First-principles data

ErMnAl in Imma | DFT-r2SCAN (remark: 4f moments left out) | largest site-resolved magnetic moment: 3.72 μB | μ0M: 0.00 T | magnitude of the spin polarization at the Fermi level: 0.00 % | E(lowest non-FM order) − E(FM): -60 meV per magnetic atom
delafossite YCuO2 in #166, (01-12) facet | DFT-r2SCAN | surface formation energy: 0.81 J/m^2
KCuSe in P63/mmc | r2SCAN+rVV10 | ΔEf: -0.80 eV atom⁻¹
powellite (calcium molybdenum oxide), temperature: 300 | DFT-HSE06 | lattice thermal conductivity (LTC) along the highest-LTC direction, HSE06-BTE, 300 K: 3.00 W/mK | Tr(κL)/3 of the isotope-pure crystal at 300 K from the phonon Boltzmann equation with HSE06: 2.93 W/mK | τ_4ph⁻¹/τ_tot⁻¹ for heat-carrying phonons at T = 300 K (HSE06, Boltzmann equation): 7.8 % | phonon mean free path at 50% cumulative lattice thermal conductivity at 300 K (BTE, HSE06): 9.2 nm | κL along a at 300 K (HSE06, BTE): 3.00 W/mK | HSE06 phonon thermal conductivity in the b direction at 300 K from Boltzmann transport theory: 3.00 W/mK [experiment: thermal conductivity 3.95 W/(m K) (in the basal plane, 295 K, quoted from Flournoy and Brixner 1965)]
LiLu2Te3 in #71 | r2SCAN+rVV10 | spin polarization of the current (negative for minority spin): 0.00 % | rms group velocity of electrons at the Fermi energy: 6.31 10⁵ m/s | ħω_p (minimum over directions): 2.93 eV | bulk resistivity times mean free path, ρ0λ: 26.1 10⁻¹⁶ Ω m² | best-axis ρλ product: 21.5 10⁻¹⁶ Ω m² | product of bulk resistivity and mean free path along the least favourable axis: 34.8 10⁻¹⁶ Ω m²
dolomite-type MgSn(BO3)2 | r2SCAN's bands fitted to HSE06's (with spin-orbit coupling) | SOC-included HSE06 gap of the input bands: 5.92 eV
Zr3TaN2 in #129 | DFT-r2SCAN | mean imaginary relative permittivity ε″ due to interband transitions in the 800–2500 nm range: 35.7 | average C_abs/V of a small sphere in water (λ = 700–1350 nm): 5.0 μm² per μm³ | average C_abs/V of a small sphere in water (λ = 400–700 nm): 22.4 μm² per μm³
VW3 in Immm | DFT-r2SCAN | net spin moment: 0.00 μB/atom
TmMgSn in I4/mmm | r2SCAN, for the best-conducting or the mean polarisation (remark: above a zero of ε1 at 1.48 eV that is too damped to count) | lowest plasmon energy for the electric field along the most conductive direction or averaged over directions: 13.85 eV
ZnSnAsP in #24 | Boltzmann equation in r2SCAN | fractional contribution of intermode tunnelling to κph at T = 300 K from the phonon Boltzmann equation in r2SCAN: 0.39 % | κL anisotropy (max/min) at 300 K from the r²SCAN phonon BTE: 1.10 | lattice thermal conductivity along the least conductive direction at 300 K (BTE, r2SCAN): 22.66 W/mK | r2SCAN average phonon linewidth-to-frequency ratio at 300 K: 0.9 % | orientationally averaged κ_lat at 300 K from r2SCAN: 23.91 W/mK [experiment: ZnSnAsP (alloy, I-42d): thermal conductivity 2.3 W/(m K) (300 K, flash thermal diffusivity)]
Mg2ZrSn in #129 | r2SCAN, for the best-conducting or the mean polarisation (remark: above a zero of ε1 at 1.10 eV that is too damped to count) | lowest plasmon energy for the electric field along the most conductive direction or averaged over directions: 14.12 eV
MgOsO4 in #65 | DFT-r2SCAN | volume per atom: 10.8 Å³ per atom
hafnium monoboride in #63 | DFT-r2SCAN | ρ: 12.18 g/cm³ | E_hull (compound itself excluded from the hull): 25 meV atom⁻¹ | E_coh per atom: 7.05 eV atom⁻¹ | total DOS at the Fermi energy: 0.39 per eV per atom [experiment: HfB (cubic B1, Fm-3m): density 12.8 g/cm³ (theoretical, from lattice)]
LiSc3Ru2 in P-3m1 | DFT-r2SCAN | ρ: 5.62 g/cm³ | E_hull (compound itself excluded from the hull): 52 meV atom⁻¹ | E_coh per atom: 4.79 eV atom⁻¹ | total DOS at the Fermi energy: 0.51 per eV per atom
Na2MgGeO4 in #7, (010) facet | DFT-r2SCAN | surface formation energy: 0.84 J/m^2
Ca2PrRh in #62 | DFT-r2SCAN | ρ: 4.44 g/cm³ | E_hull (compound itself excluded from the hull): 27 meV atom⁻¹ | total DOS at the Fermi energy: 0.56 per eV per atom